Simulation summary

- YRhO3 (Pnma), neutral O vacancy: HSE06 hybrid DFT change of the net moment by a vacancy 0.00 μB
- tetragonal diplatinum silicide, (101) facet: r2SCAN meta-GGA work function 5.0 eV; vs experiment: Pt2Si (I4/mmm): work function 5.6 eV
- Ti2Si3 (Fmmm, #69): DFT (PBEsol) bulk modulus 143 GPa
- Pt2Fe (I4/mmm, #139): r2SCAN meta-GGA magnetic moment 1.3 μB per atom
- GaY6Se2S3 (C2/m, #12), (131) facet: r2SCAN+rVV10 work function 2.8 eV
- BaSiN2 (Cmce, #64): r2SCAN+U ΔSCF, scaled to measurement estimated energy of Ce³⁺'s lowest 4f-5d absorption 3.11 eV
- In5CuS8 (F-43m, #216): r2SCAN+rVV10 volume 22 Å³ per atom
- calcium metagermanate (P21/c, #14): r2SCAN meta-GGA bulk modulus 83 GPa; vs experiment: CaGeO3 (Pnma): bulk modulus 194.6 GPa (ultrasonic interferometry with synchrotron X-rays)
- InSb3Te6 (R3m): HSE06+D3 magnetic moment 0.0 μB per atom
- AgNa15Rb8Sb8Se32 (I-4, #82), (301) facet: r2SCAN meta-GGA (remark: perhaps lowered by a distortion) surface energy 0.3 J/m²
- ZrOsP (Pnma): OFR2 magnetic moment 0.0 μB per atom
- ZnCa3O (Pm-3m, #221), (100) facet: r2SCAN meta-GGA surface energy 0.6 J/m²
- hexagonal GaNiMn: r2SCAN meta-GGA bulk modulus 139 GPa; vs experiment: bulk modulus 93.7 GPa (hexagonal, low-pressure, 300 K, synchrotron powder XRD in diamond anvil cell)
- γ-calcium orthogermanate: DD-RSH-CAM with spin-orbit coupling computed band gap 7.6 eV
- Ba3CdNb2O9 (P-3m1), (01-12) surface: r2SCAN meta-GGA (remark: may be polar) surface energy 1.2 J/m²
- Nb8In7NaF48 (R-3, #148): r2SCAN meta-GGA volume 19 Å³ per atom